DFT results

* pyrochlore indium germanate, at 6 GPa: PBEsol computed energy band gap 1.57 eV; vs measured: In2Ge2O7 (C2/m) at ambient pressure: band gap 4.43 eV
* alpha-CsCl (Pm-3m), +1.5% biaxial strain in the (001) plane, other dimensions held: GW (G₀W₀@LDA) computed energy band gap 7.68 eV; vs measured: unstrained CsCl (Pm-3m): band gap 8.3 eV
* monoclinic NbTi<sub>3</sub>Si<sub>3</sub>Ge (Pm), -1% uniaxial strain along [100]: PBE computed energy band gap 0.00 eV
* orthorhombic Rb<sub>2</sub>PdTe<sub>2</sub> (Immm), -1.5% biaxial strain in the (001) plane: AM05 computed energy band gap 0.54 eV
* anatase-type zirconia (I4<sub>1</sub>/amd): GW (G₀W₀@PBE) computed energy band gap 5.72 eV; vs measured: ZrO2 (monoclinic, P21/c): band gap 5.83 eV (direct)
* cubic perovskite potassium niobate: r²SCAN computed energy band gap 1.92 eV
* rhombohedral InB<sub>4</sub>As<sub>5</sub> (R3m): LAK computed energy band gap 0.00 eV
* alpha-titanium nitride bromide (Pmmn), +0.75% biaxial strain in the (001) plane: LDA computed energy band gap 0.43 eV
* orthorhombic ordered In<sub>0.5</sub>Ga<sub>0.25</sub>Al<sub>0.25</sub>As (Pmm2), -2.4% biaxial strain in the (100) plane, other dimensions held: PBE+D4 computed energy band gap 0.47 eV
* trigonal ordered Mg<sub>0.5</sub>Zn<sub>0.5</sub>O (P3m1), -0.8% uniaxial strain along [11-20]: HSE06@PBE computed energy band gap 3.45 eV; vs measured: Mg0.5Zn0.5O (alloy): band gap 4.5 eV (film, metastable solid solution)
* orthorhombic LiInB<sub>2</sub>C<sub>2</sub> (Imm2): PBEsol computed energy band gap 0.00 eV
* monoclinic ordered AlAs<sub>0.75</sub>Sb<sub>0.25</sub> (Cm): PBEsol computed energy band gap 0.86 eV
* rhombohedral SrAl<sub>2</sub>HfO<sub>6</sub> (R32): PBE0@PBE computed energy band gap 6.33 eV
* orthorhombic CsPbClI<sub>2</sub> (Pmmm), at 3 GPa: WC computed energy band gap 1.68 eV
* trigonal ordered NbWS<sub>0.5</sub>Se<sub>3.5</sub> (P3m1), at 2 GPa: r2SCAN+D3(BJ) computed energy band gap 0.00 eV
* monoclinic Cd<sub>5</sub>PbTe<sub>6</sub> (C2/m): r²SCAN computed energy band gap 0.00 eV
* hexagonal MoP (molybdenum phosphide) (P-6m2), -3% biaxial strain in the (0001) plane: revPBE computed energy band gap 0.00 eV; vs measured: unstrained MoP (P-6m2): band gap 0 eV (a metal, no gap)
* monoclinic HfMnPb<sub>2</sub>Si<sub>2</sub> (C2/m): PBEsol computed energy band gap 0.00 eV
* rhombohedral GeBi<sub>2</sub>I<sub>2</sub> (R-3m), +1.2% biaxial strain in the (0001) plane: PBE+D3(BJ) computed energy band gap 0.00 eV
* trigonal GaAlBN<sub>3</sub> (P3m1): HSEsol computed energy band gap 4.04 eV
* trigonal ordered GaTe<sub>0.25</sub>Se<sub>0.75</sub> (P3m1), -2.25% uniaxial strain along [1-100]: PBEsol+D3(BJ) computed energy band gap 0.32 eV
* rhombohedral CuGaO<sub>2</sub> (copper gallium oxide) (R3m), at 6 GPa: PBE computed energy band gap 0.00 eV; vs measured: CuGaO2 (phase not stated) at ambient pressure: optical gap 3.6 eV (direct absorption edge, at F and L points)
* rhombohedral La<sub>2</sub>RuAlO<sub>6</sub> (R-3), -1.5% uniaxial strain along [0001]: LDA (VWN) computed energy band gap 0.00 eV
* monoclinic In<sub>7</sub>P<sub>4</sub>As<sub>3</sub> (Cm): PBEsol+D3(BJ) computed energy band gap 0.38 eV